At the MACE-MPA-0+D3(BJ) (machine-learned potential) level, Cs₂BaPbI₆ (P4/mmm) (remark: without LO-TO splitting) shows a top optical phonon of 150 cm⁻¹.

According to MACE-MPA-0 (machine-learned potential), CsS₂O₆ (R3̄m) (remark: without LO-TO splitting) has a top optical phonon of 714 cm⁻¹.

According to MACE-MPA-0 (machine-learned potential), CoAg₂Al₃ (P3m1) (remark: without LO-TO splitting) has a top optical phonon of 293 cm⁻¹.

At the r2SCAN meta-GGA level, an atomically thin sheet of InGaSe₂ (in-plane strain: +0.75%, biaxial) (remark: without LO-TO splitting) shows a top optical phonon of 266 cm⁻¹.

According to DFT (PBE), CsAuSe (Cmcm) (ε_[100] = +3.6%, uniaxial) (remark: without LO-TO splitting) has a top optical phonon of 222 cm⁻¹.

At the PET-OMAD-S (machine-learned potential) level, MgScAlO4 (R3m) (at 2 GPa) (remark: without LO-TO splitting) shows a top optical phonon of 717 cm⁻¹. Experimentally, MgScAlO4 (alloy, R-3m) at ambient pressure has a highest zone-centre phonon of 840 cm⁻¹ (polarised Raman scattering).

At the SevenNet-0 (machine-learned potential) level, Sr₂BiTaO₆ (Amm2) (remark: without LO-TO splitting) shows a top optical phonon of 803 cm⁻¹.

According to PBE+D3(BJ), Tl2SbBi (P4/mmm) (at 6 GPa) (remark: without LO-TO splitting) has a top optical phonon of 100 cm⁻¹.